Computed values

Compound  Symmetry  Case  Method  V/N [A^3/atom]  measured
Au2In  No. 62  -  r2SCAN  20  -
CsRbPaF7  No. 67  -  r²SCAN+rVV10  21  -
NaHfON  No. 11  -  r2SCAN  13  -
KTi2F6  No. 129  -  r²SCAN+U  15  -
Li3Ni4O8  No. 5  -  r²SCAN+U  9  -
Rb3Mn4Fe2Sb6  No. 12  -  r2SCAN  29  -
copper metaphosphate  No. 5  -  r2SCAN  13  CuP2O6 (C2/c): volume = 11.86 Å³/atom (diffraction)
Mg2Ir5B2P  No. 127  -  PBE  13  -
Sr2HfZrO6  P21/c  -  PBE  14  -
Cu3O4  C2/m  -  r2SCAN  10  -
LuHSe  No. 187  -  r2SCAN  16  -
Tl2AgCuTe2  No. 26  -  r²SCAN+rVV10  26  -
LiBiS2  No. 166  -  HSE06+D3  20  -
NaBiCu2O4  No. 44  -  r2SCAN  13  -
TiPtGa  No. 194  -  r²SCAN+rVV10  15  -
Si2O3F2  No. 150  -  PBE  17  -
LiMnWCl6  P312  -  r2SCAN  23  -
CsZn4P3  No. 123  -  PBE  22  volume = 21.56 Å³/atom (200 K, diffraction)
KLuNb2O7  No. 119  -  HSE06  13  -
Hg4CdO5  C2  -  r²SCAN+rVV10  15  -
NbFeGa  No. 189  -  r2SCAN  15  -
LiCaAlN2  No. 14  -  r²SCAN+rVV10  11  -
KCuO  No. 141  -  r2SCAN  22  KCuO (I-4m2): volume = 19.82 Å³/atom (diffraction)
ordered NiTe0.25Se0.75  No. 25  -  r2SCAN  17  -
CsK4CuSb2  No. 166  treated as non-magnetic  r²SCAN+rVV10  36  -
RbZn2Sb2  No. 139  -  PBEsol  28  -
Ga2SO2F4(SO4)2  P1  -  r²SCAN+rVV10  13  -
LaAu3S3  No. 182  treated as non-magnetic  r²SCAN+D4  23  -
Tl2TeCl6  Fd-3m  -  r²SCAN+rVV10  84  Tl2TeCl6 (Fm-3m): volume = 28.68 Å³/atom (diffraction)
UNpTiO6  Pc  -  r2SCAN  13  -
Ca2ReTcO6  No. 148  -  r2SCAN  12  -
LuThPd2  No. 38  -  PBEsol  22  -